Computed values

When Zn substituting for Al (ZnAl) (site 4 of 4) in ordered AlP$_{0.75}$As$_{0.25}$ (#6) (25% Zn) is calculated with DFT-r2SCAN, the lattice constant a is 6.452 Å, the lattice constant b is 3.845 Å, the lattice constant c is 6.745 Å, the mean distance from the doped site to its 4 nearest neighbours is 2.392 Å and the change in volume per atom is -0.650 %.
When Al2 Pd3 (#139) is calculated with DFT-PBE, the lattice constant a is 3.081 Å, the lattice constant c is 15.47 Å, the density is 8.441 g/cm³, the mean distance to the nearest neighbour is 2.580 Å and the shortest distance between two atoms is 2.551 Å.
We ran DFT-PBEsol on Mn1 Na1 O2 (#2) and found that its lattice constant a is 2.831 Å, its lattice constant b is 3.177 Å and its lattice constant c is 5.512 Å.
When LuNi2B2C (I4/mmm) is calculated with DFT-PBE, the lattice constant a is 3.477 Å, the lattice constant c is 10.54 Å, the density is 8.498 g/cm³, the mean distance to the nearest neighbour is 1.849 Å and the shortest distance between two atoms is 1.493 Å. In the lab, LuNi2B2C (I4/mmm) shows a = 3.464, c = 10.631 Å (diffraction).
When Ti substituting for Y (TiY) in La1 O3 Y1 (#156) (under -1.2% of biaxial strain in the (0001) plane, 25% Ti) is calculated with DFT-PBE, the lattice constant a is 3.767 Å, the lattice constant c is 6.200 Å, the mean distance from the doped site to its 4 nearest neighbours is 1.903 Å and the change in volume per atom is 1.059 %.
When Si substituting for P (SiP) in ordered AlP$_{0.5}$Sb$_{0.5}$ (#156) (25% Si) is calculated with DFT-PBEsol, the lattice constant a is 4.064 Å, the lattice constant c is 6.915 Å, the mean distance from the doped site to its 4 nearest neighbours is 2.419 Å and the change in volume per atom is 0.585 %.
We ran DFT-PBE on ordered Ga$_{0.5}$In$_{0.5}$Sb (#156) and found that its lattice constant a is 4.533 Å, its lattice constant c is 7.476 Å, its density is 5.343 g/cm³, its mean distance to the nearest neighbour is 2.745 Å and its shortest distance between two atoms is 2.704 Å.
We ran r2SCAN+D3(BJ) on Se3 Zr1 (#11) and found that its lattice constant a is 5.426 Å, its lattice constant b is 3.759 Å, its lattice constant c is 9.476 Å, its density is 5.687 g/cm³, its mean distance to the nearest neighbour is 2.540 Å and its β of the conventional cell is 97.46 °. When it is measured, a = 5.415, b = 3.753 Å (monoclinic quasi-1D Se3 Zr1, 300 K, powder XRD, on the paper's own axes).
We ran DFT-PBEsol on M'-LuTaO4 (P2/c) and found that its lattice constant a is 5.057 Å, its lattice constant b is 5.386 Å, its lattice constant c is 5.230 Å, its density is 9.851 g/cm³, its mean distance to the nearest neighbour is 1.971 Å and its β of the conventional cell is 96.40 °. In experiments on it, a = 5.237, b = 5.424, c = 5.058 Å (M'-type fergusonite, P2/a, ceramic, P2/a setting, powder XRD, on the paper's own axes). In experiments on LuTaO4 (phase not stated), the density is 9.75 g/cm³.
We ran DFT (LDA) on ordered Cd$_{0.75}$Hg$_{0.25}$S$_{0.25}$Te$_{0.75}$ (#160) and found that its lattice constant a is 8.887 Å, its lattice constant c is 10.81 Å, its density is 6.421 g/cm³, its mean distance to the nearest neighbour is 2.634 Å and its mean distance from S to its 4 nearest neighbours is 2.560 Å.
We ran DFT-PBE on Sb substituting for S (SbS) (next to 1 Cd and 3 Zn) in Cd1 Hg1 S3 Zn1 (#156) (16.7% Sb) and found that its lattice constant a is 4.121 Å, its lattice constant c is 10.50 Å, its mean distance from the doped site to its 4 nearest neighbours is 2.740 Å and its change in volume per atom is 5.750 %.
We ran DFT-PBEsol on In2Ga3Al3N8 (Pm) and found that its lattice constant a is 5.598 Å, its lattice constant b is 3.233 Å and its lattice constant c is 10.60 Å.
We ran DFT-r2SCAN on TiVC2 (R-3m) and found that its lattice constant a is 2.992 Å and its lattice constant c is 14.70 Å.
When TiW7 (Cmmm) is calculated with DFT-r2SCAN, the lattice constant a is 3.167 Å, the lattice constant b is 4.490 Å, the lattice constant c is 17.91 Å, the density is 17.40 g/cm³, the mean distance to the nearest neighbour is 2.736 Å and the shortest distance between two atoms is 2.729 Å.
When Bi substituting for Ti (BiTi) in ordered Hf$_{0.5}$Ti$_{0.5}$O$_{2}$ (#13) (16.7% Bi) is calculated with DFT-PBEsol, the lattice constant a is 5.525 Å, the lattice constant b is 5.514 Å, the lattice constant c is 5.850 Å, the mean distance from the doped site to its 6 nearest neighbours is 2.180 Å and the change in volume per atom is 3.755 %.
When ordered FeGe$_{0.5}$Si$_{0.5}$ (#4) is calculated with DFT-PBE, the lattice constant a is 4.577 Å, the lattice constant b is 4.576 Å, the lattice constant c is 4.585 Å, the density is 7.345 g/cm³, the mean distance to the nearest neighbour is 2.331 Å and the β of the conventional cell is 90.68 °.
When C2 Si1 W1 (#160) is calculated with DFT-r2SCAN, the lattice constant a is 3.101 Å and the lattice constant c is 16.77 Å.
When Ge substituting for P in zinc-blende GaP (F-43m) (1 in 16) is calculated with DFT-PBEsol, the lattice constant a is 5.451 Å, the mean distance from the doped site to its 4 nearest neighbours is 2.395 Å and the change in volume per atom is 0.787 %.
When Hg substituting for In (HgIn) (site 2 of 2) in ordered In$_{1.5}$Al$_{0.5}$NP (#35) (8.33% Hg) is calculated with DFT-PBE, the lattice constant a is 7.307 Å, the lattice constant b is 7.713 Å, the lattice constant c is 5.436 Å, the mean distance from the doped site to its 4 nearest neighbours is 2.470 Å and the change in volume per atom is -0.011 %.
When Hg substituting for Ga (4-fold site) in GaVC2 (P3m1) (1 in 8) is calculated with DFT-PBEsol, the lattice constant a is 3.396 Å, the lattice constant c is 9.372 Å, the mean distance from the doped site to its 4 nearest neighbours is 2.571 Å and the change in volume per atom is 1.547 %.
We ran DFT-PBEsol on Ga2 N1 P1 (#156) and found that its lattice constant a is 3.503 Å, its lattice constant c is 5.841 Å, its density is 4.935 g/cm³, its mean distance to the nearest neighbour is 2.064 Å and its shortest distance between two atoms is 1.954 Å.
When Si substituting for Al (SiAl) (6-fold site) in θ-Al$_{2}$O$_{3}$ (#12) (1 in 12) is calculated with DFT-PBEsol, the lattice constant a is 11.82 Å, the lattice constant b is 2.920 Å, the lattice constant c is 5.705 Å, the mean distance from the doped site to its 6 nearest neighbours is 1.846 Å and the change in volume per atom is 1.029 %.
We ran DFT-PBE on Sn4As3P (Pm-3m) and found that its lattice constant a is 5.756 Å.
When In6AlAs7 (I-4m2) is calculated with DFT-PBEsol, the lattice constant a is 4.266 Å and the lattice constant c is 42.08 Å.